Simulation summary

formula  space group  case  method  result  measured
ZnBe₃Se₄  P4̄3m  -  DFT (r2SCAN)  effective mass of electrons 0.40 m_0  -
PbSiS₃  R3c  -2% uniaxial strain along [0001]  GW (G0W0 from PBEsol)  calculated Eg 2.27 eV  -
WMoSe4  -  sheet, +1% biaxial strain in its plane  DFT (PBEsol)  calculated minimum direct band gap 1.486 eV  -
rock-salt gallium nitride  -  -  DFT (r2SCAN)  effective mass of electrons 0.24 m_0  GaN (P63mc): electron mass 0.2 m_e
Al₄Cu₂Ni₃Pt  P3m1  +0.5% biaxial strain in the (10-10) plane  EAM (force field)  elastic strain energy 0.177 meV/atom; average in-plane stress (tensile positive) 0.384 GPa  -
beta-diantimony tetroxide  -  +0.8% uniaxial strain along [001]  HSE06@PBE  calculated minimum direct band gap 3.349 eV  unstrained SbO2 (Pna21): band gap 3.26 eV (powder, UV-vis absorption at room temperature)
ZrCu  Cm  +3% biaxial strain in the (010) plane  revPBE  N(E) within ~0.2 eV of EF 1.024 states/eV per atom  -
Ni₃Pd  C2/m  +2.4% uniaxial strain along [001]  DFT (PBE)  longest Pd bond length in the first coordination shell 2.743 Å; avg. transverse strain εT -0.858 %  -